formula & space group & case & measured & method & remark & result \\
\hline
cadmium zinc chloride (CdZnCl$_4$) & I$\bar{4}$ & - & - & PBEsol & - & volume per atom 28 Å3/atom \\
Fe-Co-Pd-Ni compound Fe$_6$CoPdNi$_2$ & P4mm & - & - & PBEsol & - & lattice parameter a 2.639 Å; unit-cell edge length c 16.40 Å; ρ 8.981 g cm⁻³; average nearest-neighbour interatomic distance 2.461 Å; shortest bond length from Co to its first coordination sphere 2.394 Å; longest Co bond length in the first coordination shell 2.639 Å \\
Al4P3As & Amm2 & - & - & r2SCAN+D4 & - & total (electronic + ionic) dielectric constant 10 \\
hafnium molybdenum titanium oxide (HfMoTi$_2$O$_8$) & Pmmm & - & - & PBEsol & - & volume per atom 11 Å3/atom \\
scandium indium gallium nitride (Sc$_3$InGa$_2$N$_6$) & P3m1 & (0001) biaxial strain, ε = -2.4% & - & r2SCAN+rVV10+SOC & - & volume per atom 10 Å3/atom \\
ZnSnPAs & P3m1 & - & - & LDA & - & volume per atom 23 Å3/atom \\
Pb$_2$SSe & R$\bar{3}$m & (0001) biaxial strain, ε = +3% & - & PBEsol & - & lowest optical phonon frequency at Γ (imaginary shown as negative) 17.13 cm⁻¹ \\
Sr-Co-Al compound Sr$_3$Co$_4$Al$_4$ & I$\bar{4}$3m & - & - & PBE & - & magnetic moment 0.1 μB/atom \\
Ru$_2$AsS & Pmm2 & - & - & PBE & - & electronic density of states near the Fermi level (within about 0.2 eV) 0.501 states/eV per atom; Fermi-surface average of v$_F$ 3.684 10⁵ m/s \\
LaAgV2O6 & P4/mmm & at 8 GPa & - & SCAN & - & electronic density of states near the Fermi level (within about 0.2 eV) 0.230 states/eV per atom; spin polarization near the Fermi level 98.75 %; largest on-site spin moment 1.043 μ_B \\
lead cadmium sulfide (PbCd$_2$S$_3$) & Cc & ordered variant in Cc & - & PBEsol & - & ρ 5.426 g cm⁻³; average nearest-neighbour interatomic distance 2.550 Å; lattice parameter a 7.323 Å; unit cell dimension b 13.58 Å; unit-cell edge length c 6.925 Å; conventional unit cell angle β 110.1 deg \\
TaNb3As2Bi2 & Cm & - & - & B3LYP & - & calculated band-gap energy 0.0 eV \\
sodium platinum vanadium fluoride (Na$_6$PtV$_2$F$_{18}$) & P1 & - & - & PBE+U & - & E$_f$ -2.9 eV atom⁻¹ \\
Nb3CN2 & Immm & - & - & rev-vdW-DF2 & - & electronic density of states near the Fermi level (within about 0.2 eV) 0.432 states/eV per atom \\
AlGaNP & Pm & sheared by +1.5% between the [001] and [100] axes & - & PBE & - & elastic strain energy 0.565 meV atom⁻¹; shear stress σ$_s$ 0.766 GPa \\
spinel ZnIn2O4 & Fd-3m & -1% uniaxial strain along [111] & - & PBE & - & lattice parameter a 9.042 Å; ρ 6.453 g cm⁻³; average nearest-neighbour interatomic distance 2.095 Å; shortest bond length from O to its first coordination sphere 2.044 Å; longest O bond length in the first coordination shell 2.208 Å; mean transverse strain ε$_{trans}$ 0.289 % \\
GeSi$_2$O$_6$ & C2 & (001) biaxial strain, ε = -0.5% & - & CHGNet 0.3.0+D3(BJ) (machine-learned potential) & - & elastic strain energy 0.099 meV atom⁻¹; average in-plane stress (tensile positive) -0.237 GPa \\
Li3AgCr2O6 & C2/m & - & - & PBE+U & - & magnetic moment 0.3 μB/atom \\
Mn-Fe-Pd compound MnFePd$_6$ & Fm$\bar{3}$m & - & - & PET-OMat-S (machine-learned potential) & without LO-TO splitting & top zone-centre optical mode 237 cm⁻¹ \\
h-GaTe & - & - & GaTe (P63/mmc): smallest direct gap = 1.45 eV (film, optical transmission) & LAK & - & calculated smallest direct gap 1.359 eV \\
cesium mercury cadmium telluride (Cs$_4$HgCdTe$_2$) & R$\bar{3}$m & (0001) biaxial strain, ε = +1% & - & PET-OMAD-S (machine-learned potential) & - & volume per atom 43 Å3/atom \\
lead iodide (PbI$_4$) & P$\bar{4}$3m & - & - & LDA & without LO-TO splitting & top zone-centre optical mode 137 cm⁻¹ \\
Be$_3$InPBi$_2$ & P$\bar{6}$m2 & - & - & PBE & - & volume per atom 22 Å3/atom \\
scandium indium nitride (Sc$_3$InN$_4$) & R$\bar{3}$m & (0001) biaxial strain, ε = -1% & - & LAK & - & CBM effective mass 0.47 m₀ \\
Co-Pd compound Co$_2$Pd & Immm & (001) biaxial strain, ε = +1.5% & - & PBEsol & - & electronic density of states near the Fermi level (within about 0.2 eV) 1.143 states/eV per atom; Fermi-surface average of v$_F$ 2.857 10⁵ m/s; spin polarization near the Fermi level -76.16 %; largest on-site spin moment 1.773 μ_B; average in-plane stress (tensile positive) 5.108 GPa \\
calcium phosphide (Ca$_3$P$_2$) & P$\bar{3}$m1 & uniaxial [11$\bar{2}$0] strain of -2% & - & PBEsol & - & harmonic mean of the directional hole effective masses 0.498 m₀; elastic strain energy 0.841 meV atom⁻¹; uniaxial stress (+ tensile, − compressive) -0.604 GPa \\
CuAu-ordered CuInS$_2$ & P$\bar{4}$m2 & ε = +2% along [100], all other strain components zero & unstrained CuInS2 (I-42d): highest zone-centre phonon = 328 cm⁻¹ (infrared spectroscopy) & PBEsol & without LO-TO splitting & top zone-centre optical mode 294 cm⁻¹ \\
zinc-blende BeS & F$\bar{4}$3m & - & - & r2SCAN & - & CBM effective mass 0.36 m₀ \\
BP & P$\bar{6}$m2 & (0001) biaxial strain, ε = +1% & - & r2SCAN & doubtful: the k-points may have missed a band edge, or a crossing of bands & harmonic mean of the directional hole effective masses 0.392 m₀ \\
rutile-type SiO$_2$ & - & - & formation enthalpy = -874.4 kJ/mol, or -3.0207 eV/atom (stishovite, 298 K) & PBE & - & E$_f$ -2.6 eV atom⁻¹ \\
W$_2$S$_3$Se & P3m1 & under an applied pressure of 1.5 GPa & - & PBE+D3(BJ) & - & volume per atom 18 Å3/atom \\
CrPtAs & P-62m & - & - & r2SCAN & - & magnetic moment 1.1 μB/atom \\